DFT results

According to SevenNet-0+D3(BJ) (machine-learned potential), monoclinic BiSb3STe5 [Pm] has a volume of 31 Å3/atom. At the hybrid DFT (HSE06) level, monoclinic NaLiScMnSe4 [P2/m] shows a volume of 21 Å3/atom. At the DFT (r2SCAN) level, monoclinic RbKNa4H6 [C2/m] shows a volume of 18 Å3/atom. At the HSEsol level, W3Mo5 [Fmmm] shows a volume of 15 Å3/atom. According to hybrid DFT (HSE06), tetragonal PbCl2F [I4/mmm] has a volume of 33 Å3/atom. At the hybrid DFT (HSE06) level, orthorhombic TiPtSi [Pnma] shows a volume of 15 Å3/atom. According to HSE12s, monoclinic HfZr2BC [C2/c] has a volume of 16 Å3/atom. At the PET-OMAD-S (machine-learned potential) level, hcp Ba shows a volume of 58 Å3/atom. Experiment gives Ba (Im-3m) a volume of 63.44 Å³/atom (300 K, diffraction). According to MACE-MPA-0 (machine-learned potential), monoclinic LiH2PO3S [Cm] has a volume of 12 Å3/atom. At the PET-OMat-S (machine-learned potential) level, Ga3PAs2 [Cmc21] shows a volume of 23 Å3/atom. According to DFT (LDA), AcAgOSe [P4/nmm] (+1.5% biaxial strain in the (110) plane) has a volume of 20 Å3/atom. According to DFT (r2SCAN), rhombohedral GaAl3BP5 [R3m] (-1% equibiaxial strain in (0001)) has a volume of 18 Å3/atom. According to DFT (r2SCAN), Cd2SnSe4 [I-42m] has a volume of 30 Å3/atom. According to SevenNet-0 (machine-learned potential), zinc-blende CdSe [F-43m] (+1.5% uniaxial strain along [111]) has a volume of 30 Å3/atom. Experimentally, unstrained CdSe (P63mc) has a volume of 28.05 Å³/atom (diffraction). At the GFN1-xTB (tight binding) level, Si-III shows a volume of 20 Å3/atom. When it is measured, the volume is 18.26 Å³/atom (diffraction). At the hybrid DFT (HSE06) level, wakefieldite (YVO4) shows a volume of 13 Å3/atom. When it is measured, the volume is 13.28 Å³/atom (diffraction).